Simulation summary

At the vdW-DF-cx level, BaGaNbO5 (C2/c) shows a harmonic average of the effective mass of holes over crystal directions of 2.730 m_0.

At the PET-MAD-S 1.6 (machine-learned potential) level, SrI<sub>2</sub> (P-62m, hexagonal) shows a mean atomic volume of 38.2 Å³ per atom. Experiment gives SrI2 (Pbca) a volume of 41.18 Å³/atom (diffraction).

At the PET-MAD-S 1.6+D3(BJ) (machine-learned potential) level, ZnAt2 (P-3m1) shows a C<sub>44</sub> of 8.04 GPa and a Poisson's ratio (Hill) of 0.303.

At the DFT-HSE06 level, CaNiSi (P4/nmm) shows a theoretical bandgap energy of 0.00 eV.

At the DFT-r2SCAN level, Bi<sub>2</sub>O<sub>2</sub>S (P-3m1, trigonal) shows a softest optical mode frequency at q = 0 (negative if unstable) of 66.82 1/cm.

At the DFT-r2SCAN level, Bi<sub>2</sub>Ga<sub>2</sub>AlSb<sub>5</sub> (R3m, rhombohedral) (with the lattice vectors of In<sub>2</sub>Ga<sub>2</sub>AlSb<sub>5</sub>) shows a density of states within about 0.2 eV of the Fermi energy of 0.353 states/eV per atom.

At the DFT-PBEsol level, MgO (uniaxial strain ∥ [110]: -0.8%) shows an energy difference ΔE with respect to the unstrained lattice of 0.585 meV per atom and a uniaxial stress σ (positive in tension) of -2.522 GPa.

At the HISS level, wolframite InTaO<sub>4</sub> (P2/c, monoclinic) (uniaxial strain ∥ [010]: +1%) shows a theoretical lowest direct bandgap of 6.420 eV.

At the r2SCANh+SOC level, Lu2IClBr4 (P1) (on the lattice of In2IClBr4) shows a theoretical lowest direct bandgap of 4.340 eV.

At the rVV10 level, Cu2SnCl6 (R3) (+3% biaxial strain in the (0001) plane) shows a mean atomic volume of 24.6 Å³ per atom.

At the DFT-PBEsol level, Ca<sub>2</sub>Pt<sub>5</sub>AuAl<sub>4</sub> (Cmmm, orthorhombic) (uniaxial strain ∥ [001]: +1.5%) shows a mean atomic volume of 17.8 Å³ per atom.

At the PET-MAD-S 1.6 (machine-learned potential) level, SrCaNBr (R3m, rhombohedral) shows a Hill shear modulus of 35.79 GPa, a Hill Young's modulus E<sub>H</sub> of 87.30 GPa, a C<sub>11</sub> of 107.6 GPa, a C<sub>12</sub> of 30.92 GPa, a C<sub>13</sub> of 24.63 GPa and a C<sub>33</sub> of 93.31 GPa.